{"formula": "Ga2Cr", "sg": "No. 191", "xc": "r2SCAN", "lowest optical phonon at the zone centre (negative if imaginary) [cm⁻¹]": 38.64}
{"formula": "BiIn", "sg": "No. 129", "case": "+2.4% biaxial strain in the (001) plane", "xc": "PBEsol", "volume [Å³/atom]": 29.4, "experiment": "unstrained BiIn (P4/nmm): volume 29.88 Å³/atom (diffraction)"}
{"formula": "AlGa2InSb2As2", "sg": "No. 38", "xc": "HSE06", "remark": "doubtful", "electron effective mass [m_e]": 0.06}
{"formula": "AlGaB3N5", "sg": "No. 160", "case": "at 5 GPa", "xc": "PBEsol", "calculated band gap [eV]": 2.19}
{"formula": "SnZnNa2Se2S2", "sg": "No. 5", "xc": "AM05+U", "remark": "doubtful", "hole mass (harmonic mean over directions) [m_e]": 1.425}
{"formula": "ZnHgMgSe3", "sg": "No. 156", "xc": "PBEsol", "calculated smallest direct gap [eV]": 0.250}
{"formula": "CuAgLa2Si2", "sg": "No. 187", "xc": "PBEsol", "volume [Å³/atom]": 21.8}
{"formula": "CdNbPt2", "sg": "P4/mmm", "xc": "PBEsol", "remark": "without LO-TO splitting", "highest zone-center phonon [cm-1]": 232}
{"formula": "GeGaSbSe", "sg": "P3m1", "xc": "SevenNet-0+D3(BJ) (machine-learned potential)", "shear modulus (Hill average) [GPa]": 14.23, "Young's modulus (Hill average) [GPa]": 38.67, "elastic constant C11 [GPa]": 64.53, "elastic constant C12 [GPa]": 33.05, "elastic constant C13 [GPa]": 33.44, "elastic constant C33 [GPa]": 85.94}
{"formula": "Ga5P3Sb2", "sg": "No. 160", "xc": "HSE06", "calculated band gap [eV]": 0.40}
{"formula": "orthorhombic Cu2GeSe3", "case": "+1% biaxial strain in the (010) plane, other dimensions held", "xc": "WC", "calculated band gap [eV]": 0.00, "experiment": "unstrained Cu2GeSe3 (Imm2): band gap 0.78 eV"}
{"formula": "ScY2MgAs", "sg": "No. 123", "xc": "PBEsol", "density of states within about 0.2 eV of the Fermi level [states/eV per atom]": 1.192, "shear modulus (Hill average) [GPa]": 33.20, "Young's modulus (Hill average) [GPa]": 83.43, "elastic constant C11 [GPa]": 143.9, "elastic constant C12 [GPa]": 9.20, "elastic constant C13 [GPa]": 17.56}
{"formula": "GaIn4PAs4", "sg": "No. 44", "case": "-2.4% uniaxial strain along [010]", "xc": "BEEF-vdW", "volume [Å³/atom]": 27.9}
{"formula": "Au5Ti", "sg": "No. 65", "xc": "SevenNet-l3i5 (machine-learned potential)", "remark": "doubtful: it relaxed to a cell whose proportions differ from the given one's by over 8%; without LO-TO splitting", "highest zone-center phonon [cm-1]": 174}
{"formula": "IrCdLiH6", "sg": "No. 216", "xc": "PBEsol", "hole mass (harmonic mean over directions) [m_e]": 0.648, "shear modulus (Hill average) [GPa]": 29.18, "Young's modulus (Hill average) [GPa]": 76.70, "elastic constant C11 [GPa]": 103.9, "elastic constant C12 [GPa]": 51.25}
{"formula": "GaRhV", "sg": "No. 107", "xc": "MACE-MPA-0 (machine-learned potential)", "remark": "without LO-TO splitting", "highest zone-center phonon [cm-1]": 245}
{"formula": "MoF3", "sg": "No. 167", "xc": "GW (G0W0 from r2SCAN)", "remark": "not the ground state", "calculated band gap [eV]": 4.38}
{"formula": "BiSeO", "sg": "No. 139", "case": "at 4 GPa", "xc": "r2SCAN", "remark": "without LO-TO splitting", "highest zone-center phonon [cm-1]": 416}
{"formula": "Sc2Y2As3S", "sg": "No. 65", "xc": "PET-OMAD-S (machine-learned potential)", "volume [Å³/atom]": 21.3}
{"formula": "MgAgAs-type NiLuSb", "case": "at 8 GPa", "xc": "MGGAC", "calculated smallest direct gap [eV]": 1.408}
{"formula": "Bi2InTlO8", "sg": "No. 12", "xc": "HSE06", "calculated band gap [eV]": 1.50}
{"formula": "α′-Ag3In", "sg": "Pm-3m", "case": "+3.38% shear strain between [001] and [110]", "xc": "PBEsol", "remark": "doubtful", "energy relative to the unstrained cell [meV/atom]": 1.022}
{"formula": "Fe4Ga3", "sg": "I4/mmm", "case": "on the lattice of Fe4Al3", "xc": "PET-OMat-S (machine-learned potential)", "remark": "without LO-TO splitting", "highest zone-center phonon [cm-1]": 271}
{"formula": "Ti2HfSiC4", "sg": "No. 156", "xc": "GLLB-SC", "electron effective mass [m_e]": 0.75}
{"formula": "Ga2CuAgSeSTe2", "sg": "No. 1", "xc": "PBEsol", "shear modulus (Hill average) [GPa]": 22.74, "Young's modulus (Hill average) [GPa]": 60.47, "highest zone-centre vibration of the computed cell [cm⁻¹]": 309.0, "energy of mixing from AgCuGa2Se2Te2 and AgCuGa2S2Te2 in the C2 structure [meV/atom]": -1.418, "Poisson's ratio (Hill average)": 0.330, "longitudinal speed of sound in a polycrystal [km/s]": 3.952}
{"formula": "Ru4Al3Ge", "sg": "Pmmm", "xc": "HSE06", "calculated band gap [eV]": 0.00}
{"formula": "CuTi3", "sg": "No. 225", "xc": "r2SCAN", "calculated band gap [eV]": 0.00}
{"formula": "AuVNb2", "sg": "No. 123", "xc": "HSE06", "calculated band gap [eV]": 0.00}
{"formula": "Co2LaAs2", "sg": "No. 69", "xc": "HSE12s", "remark": "doubtful", "volume [Å³/atom]": 19.3, "experiment": "Co2LaAs2 (I4/mmm): volume 17.21 Å³/atom (298 K, diffraction)"}
{"formula": "ZrHf3N4", "sg": "No. 25", "xc": "LDA", "density of states within about 0.2 eV of the Fermi level [states/eV per atom]": 0.269}
{"formula": "Al2GaP2Sb", "sg": "No. 119", "case": "at 1 GPa", "xc": "PBEsol", "remark": "without LO-TO splitting", "highest zone-center phonon [cm-1]": 418}
{"formula": "AlCl3", "sg": "No. 148", "case": "at 3 GPa", "xc": "DD-RSH-CAM", "calculated smallest direct gap [eV]": 8.735}